DFT results

| crystal | symmetry | method | volume [Å³/atom] | experiment |
|---|---|---|---|---|
| ZrHfSe₄ | P-4m2, #115 | PBE | 24.2 | - |
| B2 RuAl | Pm-3m | revPBE | 13.7 | volume 13.39 Å³/atom (diffraction) |
| germanium difluoride | Pnma, #62 | PBE+D3(BJ) | 16.4 | GeF2 (P212121): volume 16.73 Å³/atom (diffraction) |
| BiSe | P21/c | vdW-DF-C09 | 30.2 | BiSe (Fm-3m): volume 26.87 Å³/atom (diffraction) |